| compound | space group | case | expt. | theory | remark | result |
|---|---|---|---|---|---|---|
| CoTa2 | No. 140 | - | - | GGA-PBEsol | - | K_0 241 GPa |
| antifluorite Li2S | Fm-3m | at 15 GPa | - | GGA-PBEsol | - | Voigt–Reuss–Hill shear modulus 43.79 GPa; VRH Young's modulus 113.8 GPa; C11 143.8 GPa; C12 69.99 GPa; C44 49.08 GPa |
| GaYScN3 | No. 156 | fixed ScInGaN3 cell | - | PET-MAD-S 1.6 (machine-learned potential) | - | K_0 243 GPa |
| Ru2GeTa | No. 123 | - | - | MACE-MPA-0 (machine-learned potential) | doubtful: the cell is unstable against strain in DFT | Voigt–Reuss–Hill shear modulus 73.36 GPa; VRH Young's modulus 200.5 GPa; C11 282.2 GPa; C12 203.9 GPa; C13 237.0 GPa; C33 388.5 GPa |
| double perovskite InNaCs2F6 | - | - | - | TASK | - | computed bandgap 8.25 eV |
| perovskite MgKF3 | - | +0.8% (001) biaxial strain | unstrained MgKF3 (cubic perovskite, Pm-3m): highest zone-centre phonon = 498 cm⁻¹ (highest of three infrared-active f1u modes, infrared absorption) | GGA-PBEsol | without LO-TO splitting | highest Γ-point phonon frequency 485 cm-1 |
| HfTiSiGe | No. 35 | - | - | rev-vdW-DF2 | - | density of states within about 0.2 eV of the Fermi energy 0.531 states/eV per atom; mean carrier speed at the Fermi energy 3.619 10⁵ m/s |
| RhO2 | No. 136 | -1.5% (110) biaxial strain | RhO2 (P42/mnm): resistivity = 80 μΩ cm (film, 295 K) | GGA-PBEsol | - | ρ(300 K) 10.2 μΩ·cm |
| GaBP2 | No. 156 | - | - | DFT-LDA | - | ΔE_f -0.13 eV per atom |
| L12 Pt3Pd | - | - | - | rSCAN | doubtful: the average over energy may be far from the value at the Fermi level itself, and can even change the other way | density of states within about 0.4 eV of the Fermi energy 1.457 states/eV per atom |
| cubic K3Bi | Fm-3m | - | - | GGA-PBEsol | - | computed bandgap 0.26 eV |
| wurtzite GaN | No. 186 | -0.75% (0001) biaxial strain | unstrained GaN (P63mc): volume = 11.52 Å³/atom (diffraction) | DFT-LDA | - | mean atomic volume 11.0 Å3/atom |
| InKSe2 | No. 140 | - | - | GGA-PBEsol | - | density 4.663 g/cm3; average distance from each atom to its closest neighbor 2.823 angstrom; a 8.025 angstrom; unit-cell parameter c 6.898 angstrom; avg. NN distance at the K site (10 neighbors) 3.434 angstrom |
| Al | No. 225 | at p = 9 GPa | Al (Fm-3m) at ambient pressure: volume = 16.60 Å³/atom (diffraction) | GGA-PBEsol | - | mean atomic volume 14.8 Å3/atom |
| Nb | Im-3m | +0.75% biaxial strain in the (001) plane | - | MACE-MPA-0 (machine-learned potential) | - | energy relative to the unstrained structure 1.446 meV per atom; half-trace of the in-plane stress tensor (compression negative) 1.671 GPa |
| zinc-blende CdS | F-43m | -1.2% biaxial strain in the (001) plane | unstrained CdS (F-43m): volume = 24.81 Å³/atom (diffraction) | Stillinger-Weber (force field) | - | mean atomic volume 24.4 Å3/atom |
| BN | No. 216 | at p = 4 GPa | BN (cubic, F-43m) at ambient pressure: band gap = 6.0 eV (uncertainty 0.5 eV, X-ray emission spectra) | GW (G0W0 from PBE) | - | computed bandgap 6.14 eV |
| anti-rutile Ti2N | - | under uniaxial strain of +2.4% in the [110] direction | - | r²SCAN | - | density of states within about 0.2 eV of the Fermi energy 0.461 states/eV per atom; intraband plasma frequency ω_p (isotropic average) 3.791 eV; direction-averaged ρλ 13.26 10⁻¹⁶ Ω m²; energy relative to the unstrained structure 7.722 meV per atom; uniaxial stress (tension positive) 8.274 GPa |
| LiNa3F4 | No. 221 | - | - | DFT-LDA | - | mean atomic volume 10.8 Å3/atom |
| Zn2STe | No. 115 | - | - | GGA-PBEsol | - | average electron effective mass 0.12 m0 |
| BiTlSe2 | No. 140 | - | - | mBJ | - | computed bandgap 0.74 eV |
| InScN2 | No. 123 | at p = 12 GPa | - | HSE | - | computed bandgap 1.57 eV |
| NaCl-type SrTe | - | +2.4% (110) biaxial strain | - | GLLB-SC | doubtful | average electron effective mass 0.37 m0 |
| Zn3Li | No. 194 | - | - | PET-OMAD-S (machine-learned potential) | - | K_0 66 GPa |